Calculated properties

| formula | space group | system | theory | remark | result | experiment |
|---|---|---|---|---|---|---|
| monoclinic manganese(II) bromide | C2/m, no. 12 | - | rVV10 | - | shear modulus (Hill average) 11.18 GPa; Young's modulus (Hill average) 29.04 GPa; largest spin moment on one atom 4.486 μB; Poisson's ratio (Hill average) 0.299 | MnBr2 (trigonal, P-3m1): ordered moment = 5 μB (for Mn, 1.35 K) |
| WNiP | P-62m | -3.6% uniaxial strain along [0001] | mBEEF | - | density of states within about 0.2 eV of the Fermi level 0.674 states/eV per atom | - |
| Hf2Nb3Te4 | Cm | +1.2% shear strain between [001] and [010] | HISS | - | calculated band gap 0.00 eV | - |
| triclinic C20H10N2 | P-1, no. 2 | at 2 GPa | rVV10 | - | lowest optical phonon at the zone centre (negative if imaginary) 53.21 cm⁻¹ | - |
| tetragonal PtNi3 | I4/mmm, no. 139 | - | DFT-PBEsol | - | transverse speed of sound in a polycrystal 2.805 km/s; elastic Debye temperature 411.9 K | - |
| orthorhombic Be2CuScTe4 | Ama2, no. 40 | - | SevenNet-0+D3(BJ) (machine-learned potential) | - | transverse speed of sound in a polycrystal 1.382 km/s; elastic Debye temperature 158.3 K | - |
| tetragonal AgAlSnTe4 | I-4, no. 82 | - | BEEF-vdW | - | hole mass (harmonic mean over directions) 0.230 m_e | - |
| hexagonal UCoGa | P-62m, no. 189 | +0.8% biaxial strain in the (0001) plane | TM | - | net magnetic moment 0.45 μB/atom | unstrained UCoGa (P-62m): saturation moment per atom = 0.1867 μB (1.8 K, spontaneous magnetisation along c) |
| Cr3Mo3Si2 | R-3 | - | DFT-PBEsol | - | volume 12.8 Å³/atom | - |
| orthorhombic HfCuSn | Pnma, no. 62 | - | SevenNet-0 (machine-learned potential) | - | shear modulus (Hill average) 18.54 GPa; Young's modulus (Hill average) 52.64 GPa; Poisson's ratio (Hill average) 0.420; longitudinal speed of sound in a polycrystal 3.528 km/s; transverse speed of sound in a polycrystal 1.313 km/s; elastic Debye temperature 167.6 K | - |
| rhombohedral Nb2PtCo3 | R-3m, no. 166 | +2% uniaxial strain along [1-100] | DFT-PBEsol | - | density of states within about 0.2 eV of the Fermi level 1.531 states/eV per atom; energy relative to the unstrained cell 5.200 meV/atom; uniaxial stress, positive in tension 6.235 GPa | - |
| orthorhombic SrAg2SiTe4 | I222, no. 23 | - | DFT (LDA) | - | volume 28.1 Å³/atom | - |
| SiO2 | Cc | +3% shear strain between [010] and [001] | DFT-r2SCAN | - | energy relative to the unstrained cell 1.188 meV/atom; shear stress 0.846 GPa | - |
| tetragonal CrAg3 | I4/mmm, no. 139 | - | DFT-HSE06 | - | density of states within about 0.4 eV of the Fermi level 0.262 states/eV per atom; shear modulus (Hill average) 20.60 GPa; Young's modulus (Hill average) 57.11 GPa; largest spin moment on one atom 4.262 μB; Poisson's ratio (Hill average) 0.386; longitudinal speed of sound in a polycrystal 3.533 km/s | - |
| orthorhombic palladium diselenide | Pnnm, no. 58 | on the lattice of NiSe2 | DFT-HSE06 | - | calculated band gap 0.00 eV | unstrained PdSe2 (Pbca): band gap = 0.4 eV (thermal gap) |
| orthorhombic chromia | Immm, no. 71 | spins parallel | WC | - | net magnetic moment 1.20 μB/atom | - |
| tetragonal CuAl3As2Se2 | P-4m2, no. 115 | - | DFT-r2SCAN | - | hole mass (harmonic mean over directions) 0.498 m_e; shear modulus (Hill average) 37.53 GPa; Young's modulus (Hill average) 96.39 GPa; elastic constant C11 137.7 GPa; elastic constant C12 31.02 GPa | - |
| rhombohedral Cu2PdSn | R3m, no. 160 | at 2.5 GPa | DFT-HSE06 | - | calculated band gap 0.00 eV | - |
| Mg3GeZn3O7 | R3m | on the lattice of Mg3CdZn3O7 | DFT-PBEsol | doubtful: the gap is so narrow that the bands may be inverted | hole mass (harmonic mean over directions) 2.583 m_e | - |
| rhombohedral InGa3BAs5 | R3m, no. 160 | - | DFT-r2SCAN | - | density 5.335 g/cm³; mean distance to the nearest neighbour 2.365 Å; lattice constant a 3.955 Å; lattice constant c 48.89 Å; mean distance from the As site to its first shell of neighbours 2.433 Å | - |
| triclinic Cu3P2O8 | P-1, no. 2 | - | MACE-MPA-0 (machine-learned potential) | not the ground state; doubtful: it relaxed to a cell whose proportions differ from the given one's by over 8% | bulk modulus 41 GPa | - |
| CeY2In3 | P4/mmm | - | DFT (LDA) | - | density of states within about 0.2 eV of the Fermi level 1.745 states/eV per atom; spin polarisation near the Fermi level 43.79 %; largest spin moment on one atom 0.540 μB | - |
| PoSbBr | P3m1 | - | HSE06+D3(BJ) | - | mean electron effective mass 0.09 m_e | - |
| orthorhombic RuCo2NiPtAl5 | Amm2, no. 38 | - | DFT-HSE06 | - | calculated band gap 0.00 eV | - |
| inverse spinel Mg2TiO4 | Imma | +1.5% biaxial strain in the (001) plane | PET-MAD-S 1.6 (machine-learned potential) | - | volume 10.9 Å³/atom | - |
| tetragonal GdCo2Ge2 | I4/mmm, no. 139 | - | DFT-PBEsol | - | lattice constant a 3.909 Å; lattice constant c 10.08 Å; density 9.060 g/cm³; mean distance to the nearest neighbour 2.457 Å | a = 3.996, c = 10.096 Å (CeAl2Ga2 type) |
| B3 beryllium sulfide | - | +0.75% biaxial strain in the (111) plane | WC | - | energy relative to the unstrained cell 0.972 meV/atom; mean in-plane stress, positive in tension 1.688 GPa; hole mass (harmonic mean over directions) 0.482 m_e | - |
| orthorhombic MnFeCo2Ni4 | Pmm2, no. 25 | -3% biaxial strain in the (001) plane | DFT-PBEsol | - | net magnetic moment 1.32 μB/atom | - |
| tetragonal Tl2VI5Br | I4mm, no. 107 | - | DFT (LDA) | - | net magnetic moment 0.11 μB/atom | - |
| trigonal ScGaN2 | P-3m1, no. 164 | on the lattice of InGaN2 | M05 | - | onset of strong absorption (10 per μm) 3.528 eV; reflectance at 589 nm 22.97 %; refractive index at 589 nm 2.841; extinction coefficient at 589 nm 0.000; refractive index at 193 nm 2.973; extinction coefficient at 193 nm 1.559 | - |
| PtAg2Sn4 | C2/m | - | rev-vdW-DF2 | - | density of states within about 0.2 eV of the Fermi level 0.369 states/eV per atom | - |
| rhombohedral BaNi3 | R-3m, no. 166 | -1.5% biaxial strain in the (0001) plane | MACE-MPA-0 (machine-learned potential) | - | volume 19.6 Å³/atom | - |